DFT results

Q: What does DFT-HSE06 give for CsO3Br (space group R3m)?
A: The calculated widest band gap in the vicinity of the Fermi level is 5.929 eV and the calculated E_LUMO − E_HOMO is 5.929 eV.

Task: estimate the DFT-HSE06 result for neutral V_O in RuBaSbO₆ (space group P312) (27-atom supercell) (remark: doubtful).
Answer: calculated widest band gap in the vicinity of the Fermi level 0.953 eV

Q: What does DFT (LDA) give for Cu substituting for Mg (site 2 of 3) in Mg3CdZn4S8 (space group Cm) (1 in 6) (remark: doubtful: the moment doesn't fit the electron count, so bands are partly filled on this k-mesh)?
A: The calculated widest band gap in the vicinity of the Fermi level is 1.955 eV and the calculated E_LUMO − E_HOMO is 0.000 eV.

Task: estimate the DFT-HSE06 result for Zn₂CsBO₃Cl₂ (space group R32).
Answer: calculated widest band gap in the vicinity of the Fermi level 5.571 eV and calculated E_LUMO − E_HOMO 5.571 eV

Q: What does DFT-HSE06 give for Te_Sb (site 3 of 3) in AlIn₄Sb₅ (space group I4̄m2) (with 4% tellurium)?
A: The calculated widest band gap in the vicinity of the Fermi level is 0.535 eV and the calculated E_LUMO − E_HOMO is 0.000 eV.

Q: What does DFT-HSE06 give for Cs substituting for Rb in RbKAgP (space group Amm2) (1 in 8)?
A: The calculated widest band gap in the vicinity of the Fermi level is 1.708 eV and the calculated E_LUMO − E_HOMO is 1.708 eV.

Task: estimate the MS0 result for neutral V_Ca in CaSrTe₄ (space group P4/nbm) (24-atom supercell).
Answer: calculated widest band gap in the vicinity of the Fermi level 0.501 eV and calculated E_LUMO − E_HOMO 0.000 eV

Task: estimate the DFT-HSE06 result for Sc_In (site 3 of 3) in Al₅In₃N₈ (space group Cm) (1 out of 9).
Answer: calculated widest band gap in the vicinity of the Fermi level 3.103 eV and calculated E_LUMO − E_HOMO 3.103 eV

Q: What does r2SCAN+rVV10 give for FeRaTeO₆ (space group P312) (remark: doubtful: the run may have ended in a false, metastable or unconverged electronic or spin state)?
A: The calculated widest band gap in the vicinity of the Fermi level is 1.024 eV and the calculated E_LUMO − E_HOMO is 0.000 eV.

Q: What does DFT-HSE06 give for PbZnF₆ (space group R3̄) (remark: doubtful)?
A: The calculated widest band gap in the vicinity of the Fermi level is 4.013 eV.

Task: estimate the B1WC result for chalcopyrite AgInS2 (space group I-42d).
Answer: calculated widest band gap in the vicinity of the Fermi level 1.297 eV and calculated E_LUMO − E_HOMO 1.297 eV
Measurements on it find a band gap of 1.9 eV (chalcopyrite, direct, at unspecified low temperature, electroreflectance).

Task: estimate the DFT-HSE06 result for O_Cl (1-fold site) in PtTeCl₂ (space group P2₁/m) (1 out of 16).
Answer: calculated widest band gap in the vicinity of the Fermi level 1.089 eV, calculated E_LUMO − E_HOMO 0.742 eV, total spin magnetic moment of the cell 1 Bohr magnetons and largest local magnetic moment (spin contribution) 0.299 Bohr magnetons

Task: estimate the DFT-HSE06 result for a neutral Y-on-Al antisite in YSc4AlN6 (space group P3m1) (48-atom cell).
Answer: calculated widest band gap in the vicinity of the Fermi level 0.927 eV and calculated E_LUMO − E_HOMO 0.927 eV

Task: estimate the DD-r2SCANH result for NiHfGe (space group F4̄3m).
Answer: calculated widest band gap in the vicinity of the Fermi level 0.869 eV and calculated E_LUMO − E_HOMO 0.869 eV

Task: estimate the DFT (LDA) result for neutral V_Zr in ZrAgScS₄ (space group Imma) (28-atom supercell).
Answer: calculated widest band gap in the vicinity of the Fermi level 0.469 eV and calculated E_LUMO − E_HOMO 0.000 eV

Q: What does DFT-HSE06 give for a neutral Mg vacancy (site 2 of 2) in Mg3Y2Si3N8 (space group Pm) (32-atom cell) (remark: doubtful)?
A: The calculated widest band gap in the vicinity of the Fermi level is 1.203 eV.

Task: estimate the DFT-PBEsol result for C_N (site 6 of 8) in ZnN₆ (space group C2) (with 8.33% carbon).
Answer: calculated widest band gap in the vicinity of the Fermi level 2.724 eV and calculated E_LUMO − E_HOMO 0.666 eV

Task: estimate the DFT-HSE06 result for neutral Gaᵢ in Al₂Ga₃InN₆ (space group C222) (24-atom supercell).
Answer: calculated widest band gap in the vicinity of the Fermi level 1.113 eV and calculated E_LUMO − E_HOMO 0.000 eV

Task: estimate the r2SCAN+rVV10 result for P_O (site 2 of 3) in SnMn₄O₈ (space group C2/m) (1 out of 16) (remark: not the ground state).
Answer: calculated widest band gap in the vicinity of the Fermi level 0.403 eV and calculated E_LUMO − E_HOMO 0.403 eV

Task: estimate the PBE0 result for neutral V_Ga in Ga₄SrBaO₈ (space group P3̄1m) (42-atom supercell).
Answer: calculated widest band gap in the vicinity of the Fermi level 2.591 eV, calculated E_LUMO − E_HOMO 1.081 eV, total spin magnetic moment of the cell 3 Bohr magnetons and largest local magnetic moment (spin contribution) 0.741 Bohr magnetons

Q: What does DFT-HSE06 give for neutral Fe_Bi in AlFeBi₂O₆ (space group R3̄) (40-atom supercell) (remark: not the ground state)?
A: The calculated widest band gap in the vicinity of the Fermi level is 2.629 eV, the calculated E_LUMO − E_HOMO is 2.629 eV, the total spin magnetic moment of the cell is 25 Bohr magnetons and the largest local magnetic moment (spin contribution) is 4.176 Bohr magnetons.

Task: estimate the DFT-HSE06 result for a neutral As-on-Al antisite (site 3 of 6) in InAl6P4As3 (space group R3m) (42-atom cell).
Answer: calculated widest band gap in the vicinity of the Fermi level 0.801 eV and calculated E_LUMO − E_HOMO 0.801 eV

Task: estimate the MS-B86bl result for Hg_In (site 3 of 3) in GaIn₃Se₄ (space group Cm) (1 out of 12).
Answer: calculated widest band gap in the vicinity of the Fermi level 0.555 eV and calculated E_LUMO − E_HOMO 0.000 eV

Q: What does DFT-r2SCAN give for Ge_I in CsIO₃ (space group Pmn2₁) (1 out of 6)?
A: The calculated widest band gap in the vicinity of the Fermi level is 3.377 eV and the calculated E_LUMO − E_HOMO is 0.272 eV.
As measured, undoped CsIO3 (R3m) has a band gap of 4.2 eV (powder).

Q: What does BEEF-vdW give for BiLa₃O₃ (space group C2/m)?
A: The calculated widest band gap in the vicinity of the Fermi level is 0.583 eV and the calculated E_LUMO − E_HOMO is 0.583 eV.

Task: estimate the r2SCAN+D3(BJ)-ATM+SOC result for I_S in SnS₂ (space group Fd3̄m) (1 out of 32).
Answer: calculated widest band gap in the vicinity of the Fermi level 1.340 eV and calculated E_LUMO − E_HOMO 0.000 eV
In experiments on SnS2 (P-3m1), the band gap is 2.1 eV (n-type).

Q: What does MS-PBEl give for neutral Hᵢ in AlCuF₆ (space group R3̄) (32-atom supercell)?
A: The calculated widest band gap in the vicinity of the Fermi level is 5.548 eV and the calculated E_LUMO − E_HOMO is 0.000 eV.

Q: What does LC-ωPBE give for vanadium on the W site in W₂NaRb₃O₈ (space group P3̄m1) (1 out of 6) (remark: doubtful: the run may have ended in a false, metastable or unconverged electronic or spin state)?
A: The calculated widest band gap in the vicinity of the Fermi level is 7.376 eV, the calculated E_LUMO − E_HOMO is 0.000 eV and the largest local magnetic moment (spin contribution) is 0.457 Bohr magnetons.

Q: What does GW (G0W0 from HSE06) give for Sc_Ga in hexagonal GaInO₃ (space group P6₃/mmc) (1 out of 6)?
A: The calculated widest band gap in the vicinity of the Fermi level is 4.094 eV and the calculated E_LUMO − E_HOMO is 4.094 eV.
Experiment gives undoped GaInO3 (β-Ga2O3 type, C2/m) a band gap of 3.3 eV (approximate).

Task: estimate the DFT-PBEsol result for Br_Cl (site 1 of 2) in CaHCl₂ (space group P1̄) (1 out of 20).
Answer: calculated widest band gap in the vicinity of the Fermi level 5.523 eV and calculated E_LUMO − E_HOMO 5.523 eV

Task: estimate the r2SCAN0 result for neutral V_As (site 1 of 3) in TeAs₂ (space group P3̄m1) (63-atom supercell) (remark: doubtful).
Answer: calculated widest band gap in the vicinity of the Fermi level 0.642 eV, calculated E_LUMO − E_HOMO 0.642 eV and total spin magnetic moment of the cell 1 Bohr magnetons

Q: What does r2SCAN+D3(BJ)-ATM give for P substituting for N (site 2 of 2) in Y5ScN6 (space group C2/m) (1 in 24)?
A: The calculated widest band gap in the vicinity of the Fermi level is 0.389 eV and the calculated E_LUMO − E_HOMO is 0.389 eV.